First-principles data

Task: estimate the r2SCAN+rVV10 result for GeBi2Te4 [R-3m].
Answer: formation energy -0.19 eV/atom
Experiment gives it a formation enthalpy of -149.8 kJ/mol, or -0.2218 eV/atom (powder, 298 K, EMF of concentration cells).

Task: estimate the HSE result for a (11-20) film of MgTe (about 9 Å thick).
Answer: electron affinity 2.98 eV

Q: What does GGA-PBEsol give for a neutral interstitial N atom (N_i) in NaAg2 [Fd-3m] (24-atom cell)?
A: The largest shift of a host atom is 0.418 Å.

Task: estimate the GGA-PBEsol result for YScAlN3 [P2/m].
Answer: mean distance from Al to its 6 nearest neighbours 2.153 Å